First-principles data

TaW2Mo2(110) surface [I4/mmm] (4.5 Å film) was studied in GGA-PBE, where its specific surface energy equals 2.93 J m-2.
gamma''-iron mononitride(110) surface (10.5 Å film) was studied in vdW-DF-cx (remark: doubtful), where its work function Φ equals 5.27 eV.
A neutral Ti vacancy in TiTaAlC [P63mc] (32-atom cell, from the pure elements) was studied in rev-vdW-DF2 (remark: doubtful: it includes the strain energy of another functional's geometry), where its formation energy equals 4.95 eV.
Within DFT-LDA, a neutral Sb-on-Li antisite in LiSbBr4 [R-3m] (24-atom cell) is found to have a theoretical E_LUMO − E_HOMO of 0.000 eV.
As measured, bulk LiTaO3 (R3c) has a smallest direct gap of 4.9 eV (298 K). Within GGA-PBEsol, ferroelectric lithium tantalate(11-20) surface (5.1 Å film) is found to have a theoretical lowest direct bandgap of 3.866 eV.
Within PBE+D3(BJ), neutral H in an interstitial position (H_i) in ordered HfS0.5Se0.5Te [P3m1] (24-atom cell) is found to have an electronic density of states near the Fermi level (within about 0.4 eV) of 0.225 states/eV per atom.
A neutral native In interstitial (In_i) in ordered In0.5Ga0.5AlSe3 [R3] (30-atom cell, from the pure elements) was studied in MACE-MPA-0 (machine-learned potential), where its formation energy equals 0.17 eV.
Within MACE-MPA-0 (machine-learned potential), Ni2TlSe2(101) surface [I4/mmm] (7.3 Å film) is found to have a specific surface energy of 0.20 J m-2.
Within DFT-LDA, LaNi2SiGe [I4mm] (remark: doubtful: it includes the strain energy of another functional's geometry) is found to have a formation energy of -0.78 eV/atom.
Within PBE0@PBE, a Si substitutional on Hf (Si_Hf) (site 1 of 2) in ordered Hf0.75Zr0.25O2 [Amm2] (1 in 6) is found to have a theoretical max. energy gap near E_F of 6.644 eV and a theoretical E_LUMO − E_HOMO of 6.644 eV.
Within GGA-PBEsol, the (001) surface of CoPd [C2/m] (13.1 Å film) is found to have a specific surface energy of 2.14 J m-2.
Within MACE-MPA-0 (machine-learned potential), nickel monosilicide(010) surface [Pmmn] (8.1 Å film) (remark: doubtful) is found to have a specific surface energy of 1.67 J m-2.
Within r²SCAN, Ni2Al5(100) surface [C2/m] (4.4 Å film) is found to have an electronic density of states near the Fermi level (within about 0.2 eV) of 0.538 states/eV per atom.
Within WC, an In substitutional on Ge (In_Ge) in ordered Si0.875Ge0.125 [Cm] (1 in 4) is found to have a theoretical E_LUMO − E_HOMO of 0.000 eV.
Experiment gives undoped LiInS2 (Pna21) a band gap of 3.56 eV (298 K). Within r2SCAN+D3(BJ), Sb substituting for S in chalcopyrite LiInS2 [I-42d] (25% Sb) is found to have a theoretical max. energy gap near E_F of 0.824 eV and a theoretical E_LUMO − E_HOMO of 0.582 eV.
As measured, undoped GaN (wurtzite, P63mc) has a band gap of 3.4 eV (at Γ). A C substitutional on N (C_N) in gallium nitride [Cmc21] (under -1.5% of biaxial strain in the (11-20) plane, 12.5% C) was studied in GGA-PBEsol, where its theoretical max. energy gap near E_F equals 1.798 eV and its theoretical E_LUMO − E_HOMO equals 0.000 eV.
Within GGA-PBEsol, InGa5As6(010) surface [Cm] (12.2 Å film) is found to have an E_vac − E_CBM of 4.14 eV.
Hf3Sn3N8 [R-3m] was studied in PET-OMat-S (machine-learned potential), where its atomic volume equals 13.5 Å³/atom.
Within GGA-PBE, the (10-10) surface of CoZn [P6/mmm] (11.3 Å film) is found to have a specific surface energy of 1.29 J m-2.
Within r²SCAN, a neutral N vacancy (site 6 of 6) in In2AlN3 [P3m1] (36-atom cell) (remark: doubtful: the moment doesn't fit the electron count, so bands are partly filled on this k-mesh) is found to have a total magnetic moment per cell of 0.875 μB and a largest on-site spin moment of 0.044 μB.
Within GGA-PBEsol, the (110) surface of NiO [Fm-3m] (7.3 Å film) (remark: doubtful) is found to have an average nearest-neighbor distance ⟨d_NN⟩ of 1.978 Å, a slab thickness between the outermost nuclei of 5.735 Å and a minimum atomic pair distance r_min of 1.907 Å.
In the lab, Mn2AlB2 (Cmmm) shows a = 2.92, b = 11.08, c = 2.89 Å (diffraction, on the paper's own axes). Within GGA-PBEsol, Mn2AlB2 MAB phase [Cmmm] is found to have a cell parameter a of 2.870 Å, a lattice constant b of 11.00 Å and a lattice constant c of 2.797 Å.
Ruddlesden-Popper barium orthostannate(001) surface (13.2 Å film) was studied in RPBE, where its ionization potential equals 3.03 eV.
Within GGA-PBEsol, Ti4C3N [R-3m] is found to have an electronic density of states near the Fermi level (within about 0.2 eV) of 0.205 states/eV per atom.